When SiO2 in I4/mmm (+1.5% equibiaxial strain in (001)) is calculated with r2SCAN (remark: doubtful), the hole mass (harmonic mean over directions) is 1.575 m_e.
We ran MACE-MPA-0 (machine-learned potential) on Ga4C in P-43m and found that its volume is 16.6 Å³ per atom.
When D023 HfAl3 in I4/mmm is calculated with PBEsol, the lattice constant a is 3.967 Å, the lattice constant c is 17.06 Å, the density is 6.418 g/cm³, the mean distance to the nearest neighbour is 2.806 Å, the shortest distance from Hf to its first shell of neighbours is 2.807 Å and the longest distance from Hf to its first shell of neighbours is 2.981 Å. As measured, HfAl3 (I4/mmm) has a = 3.99, c = 17.15 Å (X-ray diffraction) and a density of 6.31 g/cm³ (X-ray).
We ran TPSS on RuNiCuAl3 in P3m1 (remark: doubtful: it includes the strain energy of another functional's geometry) and found that its formation energy is -0.51 eV per atom.
When Sc2InGaO6 in P-6m2 is calculated with SevenNet-0 (machine-learned potential), the volume is 12.4 Å³ per atom.
When Ca2LaCP in P4mm (pressurized to 4 GPa) is calculated with r2SCAN (remark: doubtful: the cell's symmetry or starting geometry may have kept it from a lower structure), the lattice constant a is 4.744 Å, the lattice constant c is 5.040 Å, the density is 3.836 g/cm³, the mean distance to the nearest neighbour is 2.521 Å, the shortest distance from La to its first shell of neighbours is 2.312 Å and the longest distance from La to its first shell of neighbours is 2.312 Å.
When SnGe2SeTe2 in P3m1 is calculated with PBEsol, the hole mass (harmonic mean over directions) is 0.106 m_e.
When Sr2NiWO6 in P4/mcc is calculated with CHGNet 0.3.0 (machine-learned potential) (remark: not the ground state), the volume is 12.9 Å³ per atom. In the lab, Sr2NiWO6 (I4/m) shows a volume of 12.22 Å³/atom (diffraction).
When a nanosheet of Ge4Te3Se is calculated with r2SCAN+rVV10, the electron affinity is 3.44 eV.
When Ca5CdO6 in Cm (uniaxial strain ∥ [100]: +1.5%) is calculated with PBE0+D4, the theoretical smallest direct gap is 4.628 eV.
We ran PBEsol on Zn2SeTe in P3m1 (pressurized to 8 GPa) and found that its lattice constant a is 3.977 Å, its lattice constant c is 6.576 Å, its density is 6.220 g/cm³ and its mean distance to the nearest neighbour is 2.403 Å.
We ran PBEsol on MnRhCd2 in Fm-3m and found that its density of states within about 0.2 eV of the Fermi level is 0.658 states/eV per atom, its mean Fermi velocity is 4.604 10⁵ m/s, its spin polarisation near the Fermi level is -27.54 % and its largest spin moment on one atom is 3.804 μB.